First-principles data

r2SCAN+rVV10 run on monoclinic Ba₅Cd₂Sb₄O₂ [C2/m] finished: computed direct gap E_g^dir = 0.20 eV
DFT-HSE06 run on monoclinic Ga₂Ge₂O₇ [P2₁/c] finished: computed direct gap E_g^dir = 4.52 eV
DFT-HSE06 run on InNb3O9 [P21/m] finished: computed direct gap E_g^dir = 4.13 eV, computed E_g (with SOC) = 4.02 eV
DFT-HSE06 run on orthorhombic magnesium tetraboride (MgB₄) [Pnma] finished: computed direct gap E_g^dir = 1.16 eV, ρ = 2.54 g/cc, E_compound − E_competing phases = -13 meV atom⁻¹; vs expt.: density 2.495 g/cm³ (pycnometry)
DFT-HSE06 run on monoclinic LuAM (Lu₄Al₂O₉) [P2₁/c] finished: computed direct gap E_g^dir = 5.76 eV, computed E_g (with SOC) = 5.73 eV, ρ = 7.64 g/cc, E_compound − E_competing phases = 30 meV atom⁻¹
DFT-HSE06 run on Ca2Ti3O8 [C2/m] finished: computed direct gap E_g^dir = 4.63 eV
DFT-HSE06 run on monoclinic terbium disulfide (TbS₂) [P2₁/c] (remark: 4f levels left out) finished: computed direct gap E_g^dir = 1.82 eV
DFT-HSE06 run on Li3MnO3 [P42/mnm] finished: computed direct gap E_g^dir = 4.03 eV
HSEsol run on monoclinic InAlTe₃ [Cc] finished: computed direct gap E_g^dir = 1.86 eV, computed E_g (with SOC) = 1.41 eV, ρ = 5.24 g/cc, E_compound − E_competing phases = 1 meV atom⁻¹
DFT-HSE06 run on monoclinic Sr₂Cu₂ZrS₅ [C2/m] finished: computed direct gap E_g^dir = 1.14 eV
DFT-HSE06 run on CaFe2O4-type strontium yttrate finished: computed direct gap E_g^dir = 5.33 eV, computed E_g (with SOC) = 5.33 eV, ρ = 5.36 g/cc, E_compound − E_competing phases = 1 meV atom⁻¹; vs expt.: band gap 6.1 eV (vacuum-ultraviolet reflectance), density 5.28 g/cm³ (ceramic, 298 K, bulk density of sintered sample, 98.8% dense)
DFT-HSE06 run on orthorhombic indium(II) sulfide finished: computed direct gap E_g^dir = 2.45 eV; vs expt.: smallest direct gap 2.58 eV (orthorhombic, single crystal, 10 K, optical absorption)